formula; symmetry; system; method; result; observed
strontium magnesium fluoride; I41/a; -; hybrid DFT (HSE06); V/N 14.4 Å3/atom; SrMgF4 (P21): volume = 13.31 Å³/atom (298 K, diffraction)
Mn2NiPt9; P-3m1; +2.4% biaxial strain in the (0001) plane; DFT (PBEsol); "lattice parameter a 5.584 Å; c 6.561 Å; mass per unit volume 18.04 g/cc; average nearest-neighbour interatomic distance 2.706 Å; shortest Ni–neighbor distance in the first coordination shell 2.705 Å; longest Ni bond length in the first coordination shell 2.792 Å"; -